With PBEsol, we obtain for vacancy-ordered double perovskite Cs2SnCl6 in Fm-3m, no. 225 a D_calc of 3.575 g/cm3, an average nearest-neighbor distance of 2.723 angstrom, an a-axis lattice constant of 10.35 angstrom and an average distance between Cs and its 12 nearest neighbours of 3.663 angstrom. When it is measured, a = 10.382 Å.

With PET-MAD-S 1.6 (machine-learned potential), we obtain for marcasite-type RuAs2 in Pnnm a volume of 16.9 A^3/atom. In the lab, it shows a volume of 16.61 Å³/atom (diffraction).

Calculations on ZnSnO3 in C2/m, no. 12 with HSE06@PBE yield a calculated Eg^dir of 2.395 eV. In the lab, ZnSnO3 (R-3) shows an optical gap of 3.7 eV (at an unstated temperature, by optical absorption).

Calculations on PdNiB in Pmn21 with SevenNet-0 (machine-learned potential) (remark: without LO-TO splitting) yield a maximum zone-center phonon frequency (no LO-TO splitting) of 559 cm^-1.